Simulation summary

compound; space group; system; theory; cell volume per atom [Å3/atom]; experiment
K; R-3m; -; PBEsol; 71; K (Im-3m): volume = 75.62 Å³/atom (diffraction)
Ga3Al2Sb3Bi2; R3m, #160; +2% biaxial strain in the (0001) plane; PET-OMat-S (machine-learned potential); 32; -